DFT results

[PBE0] Ga2PAs [#156], with the lattice vectors of In2PAs (remark: doubtful: the run may have ended in a false, metastable or unconverged electronic or spin state): computed band-gap energy = 0.34 eV; vs measured: unstrained GaP0.5As0.5 (alloy, F-43m): band gap 2.05 eV
[PBEsol] HfTiSe4 (hafnium titanium selenide) [#115], at 6 gigapascals: computed band-gap energy = 0.00 eV
[LDA] MgScSe2I [I-4m2]: computed band-gap energy = 1.49 eV
[HSE06@PBE] TaNbN2 (tantalum niobium nitride) [#44]: computed band-gap energy = 0.93 eV
[HSE06@PBE] weberite-type Y3TaO7 [#20]: computed band-gap energy = 5.48 eV
[HSE06@PBE] WMoTe4 (tungsten molybdenum telluride), 2D form, strained +1% along both in-plane axes: computed band-gap energy = 1.55 eV
[LDA] cubic KTaO3: computed band-gap energy = 2.07 eV; vs measured: band gap 3.5 eV (n-type)
[PW91] HfZr2C2N [#156]: computed band-gap energy = 0.00 eV
[PBEsol] Ti3O5 (titanium oxide) [#12], (100) plane strained biaxially by +0.5%: computed band-gap energy = 0.00 eV; vs measured: unstrained Ti3O5 (C2/m): band gap 0.14 eV
[PBE] intermetallic Pt3Cd4 [#12], (001) plane strained biaxially by -0.5%: computed band-gap energy = 0.00 eV
[PBE+D3] InS (indium sulfide), 2D form, strained +0.8% along both in-plane axes: computed band-gap energy = 1.72 eV
[PBE] Al2PAs [#115], +1% [110] uniaxial strain: computed band-gap energy = 1.45 eV
[WC] WSSe, sheet, on the lattice of SnSSe: computed band-gap energy = 0.00 eV
[vdW-DF-C09] HfTiW4 [F-43m]: computed band-gap energy = 0.00 eV
[HSE06@PBE] Hg2ClI [#107], +1% [110] uniaxial strain: computed band-gap energy = 2.56 eV
[LDA] monoclinic InGaO3 [#12]: computed band-gap energy = 1.34 eV; vs measured: band gap 3.3 eV (β-Ga2O3 type, approximate)